Computed values

According to GGA-PBEsol, Si2Ge3 (space group C2/m) has a volume of 21.6 Å³/atom.
At the HSE level, Zr6ScGa2P3 (space group C2/m) shows an elastic Debye temperature of 278.9 K.
According to vdW-DF3-opt1, alpha-N (space group Pa-3, No. 205) (under 2 GPa pressure) has a theoretical band gap of 6.64 eV. In experiments on N2 (Pa-3), the optical gap is 8.5 eV (film, 6 K, VUV absorption).
According to SevenNet-l3i5+D3(BJ) (machine-learned potential), BiNO2F6 (space group Cmmm, No. 65) has a formation energy of -1.39 eV/atom.